{"compound": "Li2(BF4)F", "space_group": "P4222", "method": "DFT-PBE", "formation energy from the elements [eV atom⁻¹]": -3.0}
{"compound": "Ra2AuSb", "space_group": "Fm-3m", "method": "DFT (r2SCAN)", "calculated E_gap [eV]": 1.1}
{"compound": "CuSeS", "space_group": "P2_13", "method": "DFT (r2SCAN)", "mass density [g/cm³]": 5.47, "decomposition energy (negative if stable) [meV/atom]": 53, "E_coh [eV atom⁻¹]": 3.26, "D(E_F) [per eV per atom]": 0.53}
{"compound": "Pb5I2F8", "space_group": "R3m", "method": "hybrid DFT (HSE06)", "calculated E_gap [eV]": 3.7}
{"compound": "LiMnCoNi", "space_group": "F-43m", "method": "DFT-PBE", "volume [Å³ per atom]": 11}
{"compound": "YFe4Si2", "space_group": "Pnnm", "method": "DFT-PBE", "mass density [g/cm³]": 6.40, "decomposition energy (negative if stable) [meV/atom]": 1, "E_coh [eV atom⁻¹]": 5.19, "D(E_F) [per eV per atom]": 0.74}
{"compound": "Ba2VO(PO4)2·H2O", "space_group": "Cm", "method": "r2SCAN+U", "mass density [g/cm³]": 4.17, "decomposition energy (negative if stable) [meV/atom]": 7}
{"compound": "CaIrSn3", "space_group": "P3_121", "method": "DFT-PBE", "mass density [g/cm³]": 7.97, "decomposition energy (negative if stable) [meV/atom]": 137, "E_coh [eV atom⁻¹]": 4.09, "D(E_F) [per eV per atom]": 0.47}
{"compound": "CsCl-type titanium mononitride", "method": "DFT-PBE", "mass density [g/cm³]": 5.61, "decomposition energy (negative if stable) [meV/atom]": 902, "E_coh [eV atom⁻¹]": 6.09, "D(E_F) [per eV per atom]": 0.72, "experiment": "TiN (cubic, Fm-3m): density = 5.4 g/cm³ (293 K), cohesive energy = 6.63 eV per atom (atomization energy from thermochemical data at 298 K)"}
{"compound": "Cd4SiSe6", "space_group": "Cc", "method": "r2SCANh", "volume [Å³ per atom]": 27, "experiment": "volume = 25.83 Å³/atom (diffraction)"}
{"compound": "Li2Ni3GeO6", "space_group": "P2/m", "method": "r2SCAN+U", "formation energy from the elements [eV atom⁻¹]": -1.6}
{"compound": "La2Au2Sn", "space_group": "P4/mbm", "method": "DFT-PBE", "formation energy from the elements [eV atom⁻¹]": -0.9}